With GGA-PBEsol, we obtain for Bi3AsS3 (P21/m) a bulk modulus of 46 GPa.

Calculations on VRe (Imma) (on the lattice of VCr) with GGA-PBEsol yield a bulk modulus of 507 GPa.

Calculations on InTlF6 (#148) with GGA-PBEsol yield a bulk modulus of 20 GPa.

With rev-vdW-DF2, we obtain for PtSe2 (#166) a bulk modulus of 40 GPa.

With GGA-PBEsol, we obtain for Ca4SiGe3 (Cm) a bulk modulus of 52 GPa.

With SevenNet-0 (machine-learned potential), we obtain for CdAl4Sb4Se (R3m) a bulk modulus of 48 GPa.

Calculations on SiSeO (#144) with GGA-PBEsol yield a bulk modulus of 42 GPa.

Calculations on Cu9Hg2Ge (P4/mmm) (on the lattice of Cu9Zn2Ge) with r²SCAN yield a bulk modulus of 222 GPa.

With r²SCAN, we obtain for Pb2STe (#166) a bulk modulus of 49 GPa.

With GGA-PBEsol, we obtain for Hg6STe5 (#156) a bulk modulus of 43 GPa.

With GGA-PBEsol, we obtain for K2AlGaS4 (C2) a bulk modulus of 17 GPa.

With MACE-MPA-0 (machine-learned potential), we obtain for Zr3SnN (Cmcm) (on the lattice of Ti3SnN) a bulk modulus of 303 GPa.

With GGA-PBEsol, we obtain for Pb3STe2 (#164) a bulk modulus of 49 GPa.

Calculations on Cu4AgAl (C2/m) with PET-OMAD-S (machine-learned potential) yield a bulk modulus of 136 GPa.

Calculations on HgZn3Se3Te (#156) with PET-OMat-S (machine-learned potential) yield a bulk modulus of 47 GPa.

With PET-OMat-S (machine-learned potential), we obtain for GdAgGe (P63/mmc) a bulk modulus of 73 GPa.

Calculations on La4AsSe2S (Fmmm) with SevenNet-l3i5 (machine-learned potential) yield a bulk modulus of 71 GPa.

With PET-OMat-S (machine-learned potential), we obtain for Rh2ZnAuBi8 (#139) a bulk modulus of 61 GPa.

With GGA-PBEsol, we obtain for Ag2SnTiTe4 (Fmm2) a bulk modulus of 32 GPa.

Calculations on Co4Al3 (#139) with PET-OMat-S (machine-learned potential) yield a bulk modulus of 143 GPa.

With r²SCAN, we obtain for Pd2MnGa (Fm-3m) a bulk modulus of 154 GPa.

Calculations on Ga2Al4AsBi5 (#156) with GAM yield a bulk modulus of 34 GPa.

With r²SCAN, we obtain for MgSc2Se2S2 (#5) a bulk modulus of 28 GPa.

With GGA-PBEsol, we obtain for RbAuF6 (#148) a bulk modulus of 15 GPa.

With MACE-MPA-0 (machine-learned potential), we obtain for Mg6S5Se (C2/m) a bulk modulus of 73 GPa.

Calculations on CeRuCr (#74) with PET-OMat-S (machine-learned potential) (remark: not the ground state) yield a bulk modulus of 125 GPa.

Calculations on VTaFe4 (#216) with SevenNet-0 (machine-learned potential) yield a bulk modulus of 156 GPa.

Calculations on alpha-MoB2 (#191) with rev-vdW-DF2 yield a bulk modulus of 301 GPa. Experiment gives MoB2 (P6/mmm) a bulk modulus of 317 GPa (powder, synchrotron XRD in a diamond anvil cell to 32.1 GPa).

With PET-OMat-S (machine-learned potential), we obtain for LaInCu2Te4 (#10) a bulk modulus of 38 GPa.

Calculations on CsNa2Bi (R-3m) with r²SCAN yield a bulk modulus of 10 GPa.

Calculations on CoGaAl2 (#63) with PET-OMat-S (machine-learned potential) yield a bulk modulus of 103 GPa.

With r²SCAN, we obtain for GdOH (#166) a bulk modulus of 110 GPa.